Calculated properties

Formula, Symmetry, System, Theory, Result, experimental value
Ag2 Ca1 S1 Se3 Si1, Cm, -, PBEsol, calculated smallest valence-to-conduction band gap at the same k-point 1.433 eV, -
Pt1 Se4 Sn1, C2/m, -, revTPSS, calculated smallest valence-to-conduction band gap at the same k-point 1.122 eV, -
S2 Se2 Sn1 Zr1, P-4, under biaxial strain of +2.4% in the (110) plane, HSE06@PBE, calculated smallest valence-to-conduction band gap at the same k-point 1.992 eV, -
Mg1 Pb1 S1 Se1, R3m, -, HSE06, calculated smallest valence-to-conduction band gap at the same k-point 1.749 eV, -
Rb2K2CdBi2, R-3m, -, PBEsol, calculated smallest valence-to-conduction band gap at the same k-point 0.482 eV, -
Cd2 Hg1 Mg1 Te4, R3m, -, PBE0, calculated smallest valence-to-conduction band gap at the same k-point 1.734 eV, -
H1 Na1 Te1, P21/m, -, BEEF-vdW, calculated smallest valence-to-conduction band gap at the same k-point 2.286 eV, -
LuSc3In2F14, Imm2, -, HSE06, calculated smallest valence-to-conduction band gap at the same k-point 5.056 eV; median of the optical transition energies 10.23 eV, -
Ag1 F6 S16 Sb1, C2/c, at 0.5 gigapascals, LDA, calculated smallest valence-to-conduction band gap at the same k-point 2.071 eV, -
Mg1 Mo5 Se8, F-43m, -, HSE06, calculated smallest valence-to-conduction band gap at the same k-point 0.898 eV, -
I6 Mg1 Sn2, C2/m, -, HLE17, calculated smallest valence-to-conduction band gap at the same k-point 2.985 eV, -
Ca2NbN3, C2/c, -, HSE06, calculated smallest valence-to-conduction band gap at the same k-point 3.515 eV, -
Ag2 Cd1 Ge1 Se3 Te1, Cm, [100] axis strained uniaxially by -0.5%, HSE06, calculated smallest valence-to-conduction band gap at the same k-point 0.768 eV; elastic strain energy 0.126 meV atom⁻¹; uniaxial tensile stress (negative in compression) -0.250 GPa, -
ZrTiO4, P-421m, +2% uniaxial strain along [001], PBEsol, calculated smallest valence-to-conduction band gap at the same k-point 2.357 eV, "unstrained ZrTiO4 (alloy, Pbcn): band gap 3.65 eV (diffuse reflectance at room temperature)"
Ag1 F6 Rb2 Tl1, C2/m, [100] axis strained uniaxially by +2%, M08-SO, calculated smallest valence-to-conduction band gap at the same k-point 5.905 eV, -
tetradymite-type Sb2SeTe2, -, +1.8% [1-100]/[0001] shear strain, HSE06+D3, calculated smallest valence-to-conduction band gap at the same k-point 0.268 eV; elastic strain energy 0.481 meV atom⁻¹; shearing stress 0.273 GPa, "unstrained Sb2SeTe2 (R-3m): band gap 0.34 eV (296 K, optical transmission)"
Al2 As2 Ga1 P1, Imm2, under biaxial strain of -1% in the (100) plane, PBE0@PBE, calculated smallest valence-to-conduction band gap at the same k-point 3.080 eV, -
Ba2 O6 Sc1 Ta1, P4/mmm, -, HSE06, calculated smallest valence-to-conduction band gap at the same k-point 2.531 eV, "Ba2 O6 Sc1 Ta1 (Fm-3m): band gap 4.66 eV (powder, diffuse reflectance)"
C1 S2, Cmce, at 4 gigapascals, HSE06+D3(BJ), calculated smallest valence-to-conduction band gap at the same k-point 3.058 eV, -
rhombohedral BiAlO3, R3c, "+2% biaxial strain in the (10-10) plane, other dimensions held", PBEsol, calculated smallest valence-to-conduction band gap at the same k-point 2.891 eV, -
cyclododecasulfur (S), -, under biaxial strain of +3% in the (001) plane, HLE17, calculated smallest valence-to-conduction band gap at the same k-point 2.915 eV, -
Ag2 Se1 Si1 Te2, Cmc21, "biaxially strained by +1.6% in the (100) plane, cell otherwise fixed", PBE0, calculated smallest valence-to-conduction band gap at the same k-point 1.972 eV, -
C2H7N3O2, P-1, at 3 gigapascals, rev-vdW-DF2, calculated smallest valence-to-conduction band gap at the same k-point 3.608 eV, -
C14H4Se12, P-1, at the lattice parameters of C14H4S12, HSE06+D3(BJ), calculated smallest valence-to-conduction band gap at the same k-point 1.497 eV, -
Zn7S3Te4, R3m, -, HSE06, calculated smallest valence-to-conduction band gap at the same k-point 1.265 eV, -
Ge1 Si3, P3m1, -, MN12-SX, calculated smallest valence-to-conduction band gap at the same k-point 1.250 eV, -
Mo1 Te6 W2, P-6m2, -, PBE0-1/3, calculated smallest valence-to-conduction band gap at the same k-point 2.408 eV, -
Ir1 Li1 Sn1 Ti1, F-43m, -, optPBE-vdW, calculated smallest valence-to-conduction band gap at the same k-point 1.464 eV, -
Hf1 Se3, P21/m, [100] axis strained uniaxially by +2%, LDA, calculated smallest valence-to-conduction band gap at the same k-point 0.545 eV, -
Mo1 O8 W1 Zr1, Cm, [010] axis strained uniaxially by -1.5%, evGW0@PBEsol, calculated smallest valence-to-conduction band gap at the same k-point 4.993 eV, -
Be2 Hg2 Mg1 Te5, I-4m2, -, HSE06, calculated smallest valence-to-conduction band gap at the same k-point 1.603 eV, -
F2 H2 Si1, C2/c, -, evGW0@r2SCAN, calculated smallest valence-to-conduction band gap at the same k-point 11.29 eV, -